Simulation summary

crystal; symmetry; case; lab value; functional; result
monoclinic CaMgLuWO6; Cm; on the lattice of CaMgScWO6; -; SevenNet-0 (machine-learned potential); lowest optical phonon at the zone centre (negative if imaginary) 98.81 cm⁻¹
tetragonal GaNbO4 (gallium orthoniobate); I-4; -1% uniaxial strain along [110]; unstrained GaNbO4 (C2): volume 12.59 Å³/atom (diffraction); DFT (PBEsol); volume 24.9 Å³ per atom
MnCu2SiS4; Pmn21; -; ordered moment 4.1 μB (for Mn, 2 K, neutron powder diffraction); HSE06 hybrid DFT; "highest zone-centre vibration of the computed cell 527.4 cm⁻¹; largest spin moment on one atom 4.468 μB"
rhombohedral Sr2PdPt; R3m; -; -; HSE12; lowest optical phonon at the zone centre (negative if imaginary) 72.72 cm⁻¹